DFT results

[optB88-vdW] HgZnS2 [P3m1]: second-order elastic constant C13 = 56.70 GPa, second-order elastic constant C33 = 126.9 GPa, second-order elastic constant C44 = 12.15 GPa, Poisson's ratio (Hill) = 0.401, speed of sound (longitudinal, polycrystalline) = 3.803 km/s, transverse sound velocity vt of the polycrystalline aggregate = 1.546 km/s
[DFT (PBEsol)] Ni3Al4 [C2/m], -2.4% [100] uniaxial strain, lateral dimensions fixed: density of states within about 0.2 eV of the Fermi energy = 0.482 states/eV per atom, energy difference ΔE with respect to the unstrained lattice = 3.579 meV per atom, uniaxial stress (tension positive) = -3.470 GPa
[DFT (r2SCAN)] Ru2FeBi [Fm-3m]: V/N = 15.8 Å³/atom
[DFT (PBE)] 6H-SiC, uniaxial [11-20] strain of +0.5% (remark: doubtful: the k-points may have missed a band edge, or a crossing of bands): effective mass of electrons = 0.50 m₀; vs experiment: unstrained SiC (6H, P63mc): electron mass = 0.61 m_e
[vdW-DF] PdNiSn2 [Pmn21]: density of states within about 0.2 eV of the Fermi energy = 0.366 states/eV per atom
[HSE06@PBE] Al2Se3 [P-3m1], uniaxial [1-100] strain of +2.4%: theoretical minimum direct band gap = 1.771 eV; vs experiment: unstrained Al2Se3 (defect wurtzite, P63mc): band gap = 3.1 eV (300 K)
[DFT (PBEsol)] HfGeSi2O8 [I-4m2]: effective mass of electrons = 0.38 m₀
[DFT (PBEsol)] BiSbTe3, 2D sheet: CBM depth below vacuum = 4.38 eV
[DFT (PBE)] AuCrTe2 [P-3m1]: magnetic moment = 0.00 μ_B/atom
[HSE06@PBE] Ga2AlPAs2 [Cm]: theoretical minimum direct band gap = 2.137 eV
[MACE-MPA-0 (machine-learned potential)] VPtNi [Imm2], -1% uniaxial strain along [100]: energy difference ΔE with respect to the unstrained lattice = 1.134 meV per atom, uniaxial stress (tension positive) = -2.819 GPa
[HSE06@PBE] GaAlInB5N8 [Pm]: theoretical minimum direct band gap = 3.979 eV
[MACE-MPA-0 (machine-learned potential)] Ni5Au7AgSb3 [Amm2] (remark: without LO-TO splitting): highest Γ-point phonon frequency = 191 cm^-1
[DFT (PBEsol)] LiRhO2 [R-3m], on the lattice of LiCoO2: second-order elastic constant C33 = 309.0 GPa, second-order elastic constant C44 = 110.4 GPa, Poisson's ratio (Hill) = 0.352, speed of sound (longitudinal, polycrystalline) = 7.122 km/s, transverse sound velocity vt of the polycrystalline aggregate = 3.399 km/s, elastic Debye temperature θD = 571.5 K
[PBE+D3(BJ)] PtBi2 [I4/mmm], (001) biaxial strain, ε = -1%: V/N = 24.0 Å³/atom; vs experiment: unstrained PtBi2 (Pa-3): volume = 25.08 Å³/atom (diffraction)
[Tersoff (force field)] Ge5Si [P3m1], (11-20) biaxial strain, ε = +2.25%: lowest zone-center optical phonon frequency (negative if imaginary) = 93.12 cm^-1
[DFT (LDA)] β-H2NiO2, P-3m1 before relaxation: magnetic moment = 0.40 μ_B/atom
[DFT (PBE)] Co2PtNi [Pmmm] (remark: without LO-TO splitting): highest Γ-point phonon frequency = 238 cm^-1
[DFT (r2SCAN)] Cu3MnF6 [R-3]: largest local magnetic moment (spin contribution) = 4.620 Bohr magnetons
[PBE+D3(BJ)] AuInSSe [R3m]: density of states within about 0.2 eV of the Fermi energy = 0.456 states/eV per atom, mean Fermi velocity ⟨vF⟩ = 5.613 10⁵ m/s
[DFT (PBEsol)] MgCdSc4O8 [F-43m]: effective mass of electrons = 0.43 m₀
[DFT (PBEsol)] HfZrSiO6 [P3m1], on the lattice of HfZrTiO6: mh* (harmonic average over directions) = 1.241 m₀
[DFT (PBEsol)] Ti4PdPt3Sn4 [P-43m] (remark: without LO-TO splitting): highest Γ-point phonon frequency = 261 cm^-1
[PBE+D3] Ga2PN [Ima2], Ima2 ordered phase (remark: doubtful: it includes the strain energy of another functional's geometry): energy relative to the ordered P-4m2 structure = 17.73 meV per atom
[DFT (PBE)] CuPdNiGa [F-43m], external pressure of 5 GPa: theoretical E_gap = 0.00 eV
[DFT (PBEsol)] TaFeGe [P-62m], spin-restricted: V/N = 13.8 Å³/atom
[rev-vdW-DF2] CuSn3O4 [P4mm], (001) biaxial strain, ε = +1%: V/N = 16.9 Å³/atom
[DFT (r2SCAN)] simple cubic Ge [Pm-3m]: bulk modulus B = 80 GPa; vs experiment: Ge (Fd-3m): bulk modulus = 77.2 GPa
[DFT (LDA)] PtPd3Ge2Si2 [Pm]: density of states within about 0.2 eV of the Fermi energy = 0.249 states/eV per atom
[GW (G₀W₀@PBE)] ordered Ge0.5Si0.5O2 [Cmmm]: theoretical E_gap = 5.54 eV
[GLLB-SC] GaAl2As3 [P3m1]: mh* (harmonic average over directions) = 0.197 m₀
[PBEsol+U] InGaZnO4 [R3m]: theoretical E_gap = 1.32 eV; vs experiment: InGaZnO4 (phase not stated): band gap = 3.4 eV